Task: estimate the DFT (LDA) result for α-AlF$_3$ in R$\bar{3}$c, #167.
Answer: calculated band gap 7.74 eV
When it is measured, the band gap is 11.0 eV (approximate value).

Q: What does LAK give for IrNiSi$_2$ in Pmn2$_1$, #31 (remark: doubtful: it includes the strain energy of another functional's geometry)?
A: The energy of formation is -0.55 eV/atom.

Q: What does DFT-r2SCAN give for WVC2 in Pmm2 (-2.25% biaxial strain in the (100) plane, other dimensions held)?
A: The calculated band gap is 0.00 eV.

Task: estimate the DFT-PBE result for In$_2$S$_3$ in R$\bar{3}$c, #167 (+2.4% biaxial strain parallel to (0001)) (remark: without LO-TO splitting).
Answer: top optical phonon 303 cm-1
Experimentally, unstrained In2S3 (tetragonal defect spinel, I41/amd) has a highest zone-centre phonon of 367 cm⁻¹ (Raman scattering).